Compound & Space group & System & Theory & Remark & Result & experiment \\
\hline
intermetallic PtIn$_{2}$ & No. 225 & - & GGA-PBE & - & formation energy -0.48 eV per atom & - \\
sodium lanthanum tin oxide NaLaSn$_{2}$O$_{6}$ & No. 121 & biaxially strained by +1% in the (110) plane & GGA-PBEsol & - & calculated smallest direct gap 1.816 eV & - \\
ordered Zr$_{0.5}$Ti$_{0.5}$O$_{2}$ & No. 18 & biaxially strained by -1.5% in the (010) plane & PET-OMat-S (machine-learned potential) & - & volume 11.4 Å³ per atom & - \\
W3MoTe8 & Pmm2 & - & MACE-MPA-0+D3(BJ) (machine-learned potential) & - & formation energy -0.14 eV per atom & - \\
platinum iridium nickel silicide PtIr$_{2}$NiSi$_{4}$ & No. 6 & - & MACE-MPA-0 (machine-learned potential) & - & volume 14.2 Å³ per atom & - \\
cesium tin sulfide Cs$_{4}$SnS$_{4}$ & No. 215 & -0.75% strain applied along the [110] axis & HSE06@PBE & - & calculated band gap 3.21 eV & - \\
magnesium metastannate & No. 29 & - & GGA-PBEsol & - & formation energy -2.14 eV per atom & - \\
O3-NaRhO$_{2}$ & - & - & PET-OMat-S (machine-learned potential) & - & volume 11.1 Å³ per atom & volume 10.75 Å³/atom (diffraction) \\
hexagonal close-packed platinum & - & biaxially strained by +1.5% in the (0001) plane & MACE-MPA-0 (machine-learned potential) & - & volume 16.1 Å³ per atom & unstrained Pt (Fm-3m): volume 15.08 Å³/atom (diffraction) \\
Sb$_{2}$SeTe$_{2}$ & - & 2D sheet, +1% uniaxial strain along the shortest lattice vector & GGA-PBE & - & calculated band gap 0.60 eV & - \\
AlCl3 & C2/m & -0.5% uniaxial strain along [010] & PBEsol+D3 & - & volume 20.8 Å³ per atom & unstrained AlCl3 (C2/m): volume 22.09 Å³/atom (diffraction) \\
low cristobalite (silicon(IV) oxide) & - & +1% strain applied along the [001] axis & non-SCC DFTB (tight binding) & without LO-TO splitting & highest zone-center phonon 1183 cm⁻¹ & unstrained SiO2 (P41212): highest zone-centre phonon 1196 cm⁻¹ (powder, infrared spectroscopy) \\
manganese cobalt boride MnCoB$_{2}$ & No. 31 & - & GGA-PBEsol & - & density 7.156 g/cm³; mean distance to the nearest neighbour 1.962 Å; lattice constant a 3.016 Å; lattice constant b 5.237 Å; lattice constant c 3.982 Å; mean distance from the Mn site to its 7 nearest neighbours 2.153 Å & - \\
intermetallic Ni$_{6}$AlSn$_{6}$ & No. 191 & - & GGA-PBE & - & formation energy -0.11 eV per atom & - \\
lanthanum neodymium hydride LaNdH$_{6}$ & No. 166 & - & GGA-PBE & - & largest spin moment on one atom 2.935 μB & - \\
intermetallic Pd$_{2}$AuHg & No. 225 & - & DFT-LDA & without LO-TO splitting & highest zone-center phonon 175 cm⁻¹ & - \\
SrCo2O3 & Cmmm & spins ferromagnetic & GGA-PBE & - & volume 13.4 Å³ per atom & - \\
In$_{2}$BAl$_{3}$N$_{6}$ & No. 8 & - & GGA-PBEsol & - & mean distance from the B site to its 4 nearest neighbours 1.720 Å & - \\
fcc titanium & - & - & GFN1-xTB (tight binding) & - & energy relative to the hcp structure -11.79 meV/atom & - \\
Nb$_{3}$VCN$_{3}$ & No. 25 & - & PET-OMAD-S (machine-learned potential) & - & volume 10.2 Å³ per atom & - \\
cadmium zinc tungsten oxide CdZnW$_{2}$O$_{8}$ & No. 3 & +2.4% strain along the [100] axis, no transverse cell relaxation & GGA-PBEsol & doubtful & hole mass (harmonic mean over directions) 1.076 m_e; energy relative to the unstrained cell 3.735 meV/atom & - \\
zirconium tantalum carbide ZrTaC$_{2}$ & No. 166 & -1% strain applied along the [0001] axis & GGA-PBEsol & - & density of states within about 0.2 eV of the Fermi level 0.280 states/eV per atom; mean Fermi velocity 7.220 10⁵ m/s; energy relative to the unstrained cell 1.645 meV/atom; uniaxial stress, positive in tension -4.493 GPa & - \\
intermetallic Ta$_{2}$WMo$_{2}$ & No. 12 & biaxially strained by +1% in the (001) plane & GGA-PBEsol & - & density of states within about 0.2 eV of the Fermi level 0.494 states/eV per atom; energy relative to the unstrained cell 3.410 meV/atom; mean in-plane stress, positive in tension 3.469 GPa & - \\
titanium tungsten nitride TiWN$_{2}$ & No. 187 & under 2 GPa & GGA-PBEsol & - & volume 9.6 Å³ per atom & - \\